Computed values

Compound	Space group	measured	Method	Result
Mg3BN3	P4/mmm	-	PET-MAD-S 1.6 (machine-learned potential)	single-crystal elastic constant C44 18.16 GPa; isotropic Poisson ratio (VRH) 0.314; polycrystalline longitudinal sound velocity 8.153 km s⁻¹; shear sound speed (polycrystalline) 4.242 km s⁻¹; Debye temperature from elastic constants 641.4 K
HgCd5S3Se3	P3m1	-	Stillinger-Weber (force field)	single-crystal elastic constant C44 30.34 GPa; isotropic Poisson ratio (VRH) 0.262; polycrystalline longitudinal sound velocity 4.211 km s⁻¹; shear sound speed (polycrystalline) 2.393 km s⁻¹; Debye temperature from elastic constants 266.4 K
InAl2	R-3m	-	MACE-MPA-0 (machine-learned potential)	single-crystal elastic constant C44 8.85 GPa; isotropic Poisson ratio (VRH) 0.436; polycrystalline longitudinal sound velocity 3.574 km s⁻¹; shear sound speed (polycrystalline) 1.201 km s⁻¹; Debye temperature from elastic constants 141.6 K
BeCN2	I-4m2	-	PET-OMat-S (machine-learned potential)	single-crystal elastic constant C44 10.97 GPa; isotropic Poisson ratio (VRH) 0.358
intermetallic Zr2WAu	Fm-3m	-	GGA-PBEsol	single-crystal elastic constant C44 73.15 GPa; isotropic Poisson ratio (VRH) 0.349; polycrystalline longitudinal sound velocity 4.404 km s⁻¹; shear sound speed (polycrystalline) 2.119 km s⁻¹; Debye temperature from elastic constants 267.7 K
TaW	Fd-3m	-	GGA-PBEsol	single-crystal elastic constant C44 78.77 GPa; isotropic Poisson ratio (VRH) 0.353; polycrystalline longitudinal sound velocity 4.557 km s⁻¹; shear sound speed (polycrystalline) 2.174 km s⁻¹; Debye temperature from elastic constants 285.9 K
Zn5SSe4	I-4m2	-	PET-MAD-S 1.6 (machine-learned potential)	single-crystal elastic constant C44 41.72 GPa; isotropic Poisson ratio (VRH) 0.291; polycrystalline longitudinal sound velocity 4.536 km s⁻¹; shear sound speed (polycrystalline) 2.464 km s⁻¹; Debye temperature from elastic constants 291.7 K
K2SeO4	I4/mmm	-	MACE-MPA-0 (machine-learned potential)	single-crystal elastic constant C44 14.30 GPa; isotropic Poisson ratio (VRH) 0.208; polycrystalline longitudinal sound velocity 4.587 km s⁻¹; shear sound speed (polycrystalline) 2.787 km s⁻¹; Debye temperature from elastic constants 363.3 K
RbK2OCl	P4/mbm	-	SevenNet-l3i5 (machine-learned potential)	single-crystal elastic constant C44 8.96 GPa; isotropic Poisson ratio (VRH) 0.234; polycrystalline longitudinal sound velocity 3.606 km s⁻¹; shear sound speed (polycrystalline) 2.124 km s⁻¹; Debye temperature from elastic constants 226.7 K
MgPd2Ga	P4/mmm	-	SevenNet-l3i5 (machine-learned potential)	single-crystal elastic constant C44 38.64 GPa; isotropic Poisson ratio (VRH) 0.396; polycrystalline longitudinal sound velocity 4.531 km s⁻¹; shear sound speed (polycrystalline) 1.878 km s⁻¹; Debye temperature from elastic constants 253.9 K
sodium thallium sulfide NaTlS	P3m1	-	PET-OMat-S (machine-learned potential)	single-crystal elastic constant C44 0.53 GPa; isotropic Poisson ratio (VRH) 0.344; polycrystalline longitudinal sound velocity 1.584 km s⁻¹; shear sound speed (polycrystalline) 0.773 km s⁻¹; Debye temperature from elastic constants 84.18 K
rubidium nickel bismuth fluoride RbNiBiF6	P3	-	GGA-PBEsol	single-crystal elastic constant C44 12.49 GPa; largest single-site spin moment (m_max) 1.661 μ_B; isotropic Poisson ratio (VRH) 0.253; polycrystalline longitudinal sound velocity 2.634 km s⁻¹; shear sound speed (polycrystalline) 1.515 km s⁻¹; Debye temperature from elastic constants 191.8 K
barium magnesium platinum germanide BaMgPtGe2	I-4m2	-	PET-OMat-S (machine-learned potential)	single-crystal elastic constant C44 44.58 GPa; isotropic Poisson ratio (VRH) 0.268; polycrystalline longitudinal sound velocity 3.801 km s⁻¹; shear sound speed (polycrystalline) 2.139 km s⁻¹; Debye temperature from elastic constants 250.4 K
intermetallic PdSn2	Fm-3m	PdSn2 (tetragonal, I41/acd): Debye temperature = 172.2 K (calorimetric, low-temperature heat capacity)	GGA-PBEsol	single-crystal elastic constant C44 21.08 GPa; isotropic Poisson ratio (VRH) 0.387; polycrystalline longitudinal sound velocity 3.806 km s⁻¹; shear sound speed (polycrystalline) 1.633 km s⁻¹; Debye temperature from elastic constants 195.1 K
Fe8B3C	P422	-	SevenNet-l3i5 (machine-learned potential)	single-crystal elastic constant C44 92.46 GPa; isotropic Poisson ratio (VRH) 0.320; polycrystalline longitudinal sound velocity 7.099 km s⁻¹; shear sound speed (polycrystalline) 3.650 km s⁻¹; Debye temperature from elastic constants 586.7 K
copper zinc arsenide CuZnAs	P6_3mc	-	HSE12s	single-crystal elastic constant C44 21.34 GPa; isotropic Poisson ratio (VRH) 0.307; polycrystalline longitudinal sound velocity 4.343 km s⁻¹; shear sound speed (polycrystalline) 2.291 km s⁻¹; Debye temperature from elastic constants 289.7 K
TiAu4	I4/mmm	-	PET-OMAD-S (machine-learned potential)	single-crystal elastic constant C44 62.66 GPa; isotropic Poisson ratio (VRH) 0.395; polycrystalline longitudinal sound velocity 3.583 km s⁻¹; shear sound speed (polycrystalline) 1.490 km s⁻¹; Debye temperature from elastic constants 192.3 K
ZnCdSi2As4	I-4	-	PET-MAD-S 1.6+D3(BJ) (machine-learned potential)	single-crystal elastic constant C44 51.94 GPa; isotropic Poisson ratio (VRH) 0.262; polycrystalline longitudinal sound velocity 4.964 km s⁻¹; shear sound speed (polycrystalline) 2.817 km s⁻¹; Debye temperature from elastic constants 331.1 K
barium bismuth oxide Ba5Bi2O2	P4/mmm	-	HISS+SOC	single-crystal elastic constant C44 18.09 GPa; isotropic Poisson ratio (VRH) 0.314
Al4NP2As	R3m	-	DFT-LDA	single-crystal elastic constant C44 40.77 GPa; isotropic Poisson ratio (VRH) 0.307; H_V (empirical estimate) 6.332 GPa; polycrystalline longitudinal sound velocity 7.078 km s⁻¹; shear sound speed (polycrystalline) 3.737 km s⁻¹; Debye temperature from elastic constants 475.6 K
calcium tin selenide CaSn2Se3	P-3m1	-	PET-OMAD-S (machine-learned potential)	single-crystal elastic constant C44 44.88 GPa; isotropic Poisson ratio (VRH) 0.284; polycrystalline longitudinal sound velocity 4.078 km s⁻¹; shear sound speed (polycrystalline) 2.238 km s⁻¹; Debye temperature from elastic constants 249.6 K
intermetallic Mg2IrAl3	P6_3/mmc	-	PET-OMat-S (machine-learned potential)	single-crystal elastic constant C44 51.02 GPa; isotropic Poisson ratio (VRH) 0.304; polycrystalline longitudinal sound velocity 5.524 km s⁻¹; shear sound speed (polycrystalline) 2.929 km s⁻¹; Debye temperature from elastic constants 379.7 K
intermetallic YZrIr2Al	I-4m2	-	MACE-MPA-0 (machine-learned potential)	single-crystal elastic constant C44 20.09 GPa; isotropic Poisson ratio (VRH) 0.409; polycrystalline longitudinal sound velocity 4.080 km s⁻¹; shear sound speed (polycrystalline) 1.597 km s⁻¹; Debye temperature from elastic constants 198.9 K
Y2Se2Te	P-3m1	-	MACE-MPA-0 (machine-learned potential)	single-crystal elastic constant C44 30.07 GPa; isotropic Poisson ratio (VRH) 0.353; polycrystalline longitudinal sound velocity 3.807 km s⁻¹; shear sound speed (polycrystalline) 1.814 km s⁻¹; Debye temperature from elastic constants 197.1 K